According to rev-vdW-DF2, tetragonal HfSnTe2 (space group P4mm) has a theoretical electronic band gap of 0.00 eV.

According to r2SCAN, the (110) face of tetragonal SrInP (space group P4/nmm) (9.1 Å slab) has a theoretical electronic band gap of 0.00 eV.

At the LDA level, orthorhombic La2OSe2 (space group Cmc2_1) shows a theoretical electronic band gap of 1.76 eV.

At the HSE06 level, the (010) surface of Hf3BSe3 (space group P21/m) (7.1 Å film) (remark: doubtful) shows a theoretical electronic band gap of 0.22 eV.

At the HSE06 level, the (10-10) face of hexagonal Y6MnAs2 (space group P-62m) (6.7 Å slab) shows a theoretical electronic band gap of 0.00 eV.

According to r2SCAN, the (10-11) surface of Fe2Ir3 (space group R-3m) (6.9 Å film) has a theoretical electronic band gap of 0.00 eV.

At the HSE06 level, the (110) surface of PdSn (space group Pnma) (8.3 Å film) shows a theoretical electronic band gap of 0.00 eV. When bulk PdSn (B31, Pnma) is measured, the band gap is 0 eV (a metal, no gap).

At the HSE06 level, the (010) face of monoclinic Sr2Sc2O5 (space group C2/m) (6.2 Å slab) shows a theoretical electronic band gap of 3.95 eV.

At the PBEsol level, the (100) surface of Ti2Si (space group I4/mcm) (9.1 Å film) shows a theoretical electronic band gap of 0.00 eV.

At the LDA level, the (110) surface of Zr4Zn3Al (space group P4/mmm) (10.8 Å film) shows a theoretical electronic band gap of 0.00 eV.

According to HSE06, the (11-20) face of trigonal BaLaPd2Ga2 (space group P-3m1) (4.5 Å slab) has a theoretical electronic band gap of 0.00 eV.

According to HSE03, the (100) face of orthorhombic NbNiGe (space group Pnma) (12.5 Å slab) has a theoretical electronic band gap of 0.00 eV.

According to LDA (VWN), a nanosheet of monoclinic Zr4S7Se (space group Cm) (3-layer) has a theoretical electronic band gap of 0.82 eV.

According to HSE06, rhombohedral V3W3Ge2 (space group R32) has a theoretical electronic band gap of 0.00 eV.

At the HSE06 level, the (100) surface of HfO2 (space group Pbcn) (9.8 Å film) shows a theoretical electronic band gap of 5.53 eV. Measurements on bulk HfO2 (P21/c) find a band gap of 5.9 eV.

At the PBEsol level, Li2BaO2 (space group P-3m1) shows a theoretical electronic band gap of 3.13 eV.

At the HSE06 level, hexagonal Zr2SbP (space group P6_3/mmc) shows a theoretical electronic band gap of 0.00 eV.

At the HISS level, a (100) film of Ni3Ge (about 9 Å thick, with Pd for the outermost Ni) shows a theoretical electronic band gap of 0.00 eV.

According to r2SCAN, the (0001) face of hexagonal hafnium disilicide (HfSi2) (space group P6_222) (11.3 Å slab) has a theoretical electronic band gap of 0.00 eV. In experiments on bulk HfSi2 (Cmcm), the band gap is 0 eV (metallic, no gap).

At the r2SCAN level, the (001) surface of HfTiN2 (space group I41/amd) (4.4 Å film) shows a theoretical electronic band gap of 0.00 eV.

At the HSE06 level, the (001) face of monoclinic La3Au2Si4 (space group C2/m) (8.3 Å slab) shows a theoretical electronic band gap of 0.00 eV.

At the SCAN+rVV10 level, a nanosheet of monoclinic Mo2VS3Se3 (space group Cm) (1 monolayer) shows a theoretical electronic band gap of 0.00 eV.

According to HSE12s, orthorhombic InAl4As3Sb2 (space group Imm2) has a theoretical electronic band gap of 1.57 eV.

According to HSE06, the (010) surface of BaSn2Te3 (space group P-1) (14.0 Å film) has a theoretical electronic band gap of 1.21 eV.